DFT-PBE predicts that Cd2Sn2S3Te in Pmmm (P = 2 GPa) has an a of 4.041 Å, a cell length b of 5.876 Å, a c of 8.083 Å, a crystallographic density Dx of 5.936 g/cm^3, an average nearest-neighbour interatomic distance of 2.821 Å and a shortest Te–neighbor distance in the first coordination shell of 2.938 Å.
DFT-r2SCAN gives Ti2CdSi in P4/mmm an electronic density of states near the Fermi level (within about 0.4 eV) of 0.680 states/eV per atom and a relative energy E_rel (reference: Pmmm ordering) of 22.51 meV/atom.
MACE-MPA-0 (machine-learned potential) predicts that In3GaAs3Bi in Amm2 (remark: without LO-TO splitting) has an ω_max(Γ) of 200 cm^-1.
DFT-r2SCAN gives InAlP2 in P-4m2 an electron effective mass of 0.30 m0.
SevenNet-l3i5 (machine-learned potential) predicts that Ni3Pd in Pmmn has a min. optical phonon freq. at Γ (imag. as negative) of 91.61 cm^-1.
Measurements on Pb (Fm-3m) find a volume of 30.32 Å³/atom (diffraction). DFT (LDA) gives fcc elemental lead a volume of 28.5 Å³ per atom.
PET-MAD-S 1.6 (machine-learned potential) predicts that Sc5YN6 in P2/m has a min. optical phonon freq. at Γ (imag. as negative) of 160.3 cm^-1.
Experimentally, unstrained ZnTe (F-43m) has a static permittivity of 10. DFT-PBE gives wurtzite ZnTe in P63mc (+0.8% biaxial strain in the (0001) plane) (remark: doubtful) an εs of 11.8.
mBJ gives Pb3HfTi2O9 in Cmmm (P = 8 GPa) a calculated minimum vertical band gap of 2.837 eV.
DFT-PBE gives Si3C5 in P-43m (-0.75% biaxial strain in the (001) plane) a min. optical phonon freq. at Γ (imag. as negative) of 378.7 cm^-1.
optB88-vdW gives Ga3Al3NAs5 in Pmm2 (-0.8% biaxial strain in the (001) plane) (remark: doubtful) an electron effective mass of 0.20 m0.
DFT-r2SCAN predicts that Ga3Al3As2Sb4 in Cm (-0.8% (100) biaxial strain) has a hole effective mass (harmonic mean over directions) of 0.190 m0, an elastic strain energy of 1.479 meV/atom and an average in-plane stress (tensile positive) of -1.071 GPa.
Measurements on unstrained LiNbO3 (R3c) find a volume of 10.62 Å³/atom (293 K, diffraction). MACE-MPA-0 (machine-learned potential) gives lithium metaniobate (LiNbO3) in C2/m (-0.8% strain applied along the [100] axis) a volume of 12.6 Å³ per atom.
DFT-PBEsol predicts that Ba3SrSn4O12 in Pmm2 (+2.4% uniaxial strain along [100]) has an elastic strain energy of 5.495 meV/atom and a stress along the uniaxial loading direction (positive for tension) of 5.406 GPa.
WC gives KCdSb in P4/nmm a ΔEf of -0.39 eV atom⁻¹.
DFT-PBE gives RbYOTe in Pmm2 (-1.5% (001) biaxial strain) (remark: without LO-TO splitting) an ω_max(Γ) of 383 cm^-1.
DFT-PBE gives lanthanum scandium oxide (LaScO3) in P3m1 an electron effective mass of 1.04 m0.
SevenNet-l3i5 (machine-learned potential) predicts that AuIn3 in I4/mmm has a volume of 24.5 Å³ per atom.
DFT (LDA) predicts that TiSiC2 in P63mc has a volume of 11.4 Å³ per atom.
PBE+D3(BJ) gives ZrSnS4 in P2/m (P = 1 GPa) a min. optical phonon freq. at Γ (imag. as negative) of 43.39 cm^-1.
DFT-PBE predicts that a 2D slab of platinum(IV) selenide (PtSe2) (uniaxial ΔL/L0 = -2.4% along the in-plane direction orthogonal to a shortest lattice vector) has a hole effective mass (harmonic mean over directions) of 1.803 m0, an elastic strain energy of 5.110 meV/atom and a uniaxial stress (tension positive) of -1.589 N/m.
DFT-PBEsol gives CdAs2 in I4122 a volume of 24.7 Å³ per atom.
PBE+U gives Ba3VF10 in Cmcm a ΔEf of -3.78 eV atom⁻¹.
DFT-PBEsol predicts that CrTi3MoN5 in I4mm (remark: not the ground state) has an electronic density of states near the Fermi level (within about 0.2 eV) of 0.431 states/eV per atom, a degree of spin polarisation around EF of -6.26 % and a highest spin magnetic moment among all atomic sites of 1.875 Bohr magnetons.
DFT-r2SCAN gives tin(II) oxide (SnO) in Fm-3m (remark: doubtful: it includes the strain energy of another functional's geometry) a relative total energy (Pmn21 phase taken as zero) of 533.2 meV/atom.
DFT-r2SCAN predicts that Na2CdPb in F-43m has a ΔEf of -0.24 eV atom⁻¹.
In the lab, unstrained ScN (Fm-3m) shows a Debye temperature of 721 K. DFT (LDA) predicts that ScN in P63mc (on the lattice of InN) has a single-crystal elastic constant C33 of 135.4 GPa, a single-crystal elastic constant C44 of 59.98 GPa, a νH of 0.287, a polycrystalline P-wave velocity of 7.425 km/s, a S-wave velocity of the polycrystalline material of 4.061 km/s and a Debye temperature ΘD from the average sound velocity of 545.3 K.
rev-vdW-DF2 predicts that K2TaNbO6 in P4/mmm (at 8 GPa) has a volume of 12.4 Å³ per atom.
DFT (LDA) gives potassium chlorostannate (K2SnCl6) in Fm-3m (-1.2% strain applied along the [110] axis) an electron effective mass of 0.36 m0.
MACE-MPA-0 (machine-learned potential) gives FeCo4Ni3 in P-4m2 (remark: without LO-TO splitting) an ω_max(Γ) of 247 cm^-1.
PBE+D3(BJ) predicts that WSSe in Cm (-0.8% biaxial strain in the (100) plane) has a longest W–neighbour distance in the first coordination sphere of 2.533 Å and a (100) out-of-plane strain of 0.303 %.
PET-OMAD-S (machine-learned potential) predicts that PbHgSe2 in P3m1 has a volume of 33.3 Å³ per atom.